Calculations on CSi₂O₆ (space group C2) with vdW-DF-C09 yield a B0 of 96 GPa.
With PBEsol, we obtain for In₄NPAs₂ (space group Cm) a B0 of 67 GPa.
Calculations on NbW₃ (space group P2/m) with SevenNet-0 (machine-learned potential) yield a B0 of 280 GPa.
Calculations on LiY₂Si₂ (space group P4/mbm) with PBE yield a B0 of 69 GPa.
Calculations on Ru3NiSi4 (space group Pm) with SevenNet-0 (machine-learned potential) yield a B0 of 186 GPa.
With PET-OMat-S (machine-learned potential), we obtain for PdNi₃ (space group Cmmm) a B0 of 189 GPa.
Calculations on Sn (space group Pm-3m) with SevenNet-0 (machine-learned potential) yield a B0 of 38 GPa. Measurements on Sn (I41/amd) find a bulk modulus of 58.2 GPa (cast).
Calculations on Ni₃Ag (space group Cmmm) with MACE-MPA-0 (machine-learned potential) yield a B0 of 160 GPa.
With MACE-MPA-0 (machine-learned potential), we obtain for Ti3Co3SnSi2 (space group P-62m) a B0 of 161 GPa.
Calculations on fluorite-type CoSi2 (space group Fm-3m) with SevenNet-l3i5 (machine-learned potential) yield a B0 of 182 GPa. Measurements on CoSi2 (Fm-3m) find a bulk modulus of 158 GPa (298 K, 660 A film on Si(100), from fitted C11 and C12, Brillouin scattering).
Calculations on 3C-SiC (space group F4̄3m) with PBEsol yield a B0 of 222 GPa. In the lab, it shows a bulk modulus of 224 GPa (β (cubic)).
With PBEsol, we obtain for CdHgSSe (space group P3m1) a B0 of 56 GPa.
Calculations on Ta2NbSi6 (space group C222) with MACE-MPA-0 (machine-learned potential) yield a B0 of 247 GPa.
Calculations on rutile HfO₂ (space group P4₂/mnm) with MACE-MPA-0 (machine-learned potential) yield a B0 of 211 GPa. Experiment gives HfO2 (PbCl2 type, Pnma) a bulk modulus of 340 GPa.
With PBE, we obtain for CSi3 (space group P-4m2) a B0 of 121 GPa.
Calculations on zinc-blende Sn₀.₅Ge₀.₅ with GFN1-xTB (tight binding) yield a B0 of 65 GPa.
With SevenNet-0 (machine-learned potential), we obtain for CdZnO2 (space group R3m) a B0 of 107 GPa.
Calculations on YGa₅N₆ (space group P2/m) with PET-OMAD-S (machine-learned potential) yield a B0 of 191 GPa.
With PET-OMAD-S (machine-learned potential), we obtain for rock-salt AgBr (space group Fm3̄m) a B0 of 51 GPa. In the lab, AgBr (Fm-3m) shows a bulk modulus of 40.5 GPa.
Calculations on AuAgPb₂ (space group Fm3̄m) with MACE-MPA-0 (machine-learned potential) yield a B0 of 51 GPa.
Calculations on L10 NiCu with PBE yield a B0 of 168 GPa.
Calculations on lonsdaleite (C) (space group P6₃/mmc) with PBE yield a B0 of 433 GPa. Experimentally, C (diamond, Fd-3m) has a bulk modulus of 440 GPa.
With PBEsol, we obtain for potarite (PdHg) (space group P4/mmm) a B0 of 147 GPa.
Calculations on alpha-MoB₂ with r2SCAN yield a B0 of 313 GPa. Experiment gives it a bulk modulus of 317 GPa (powder, synchrotron XRD in a diamond anvil cell to 32.1 GPa).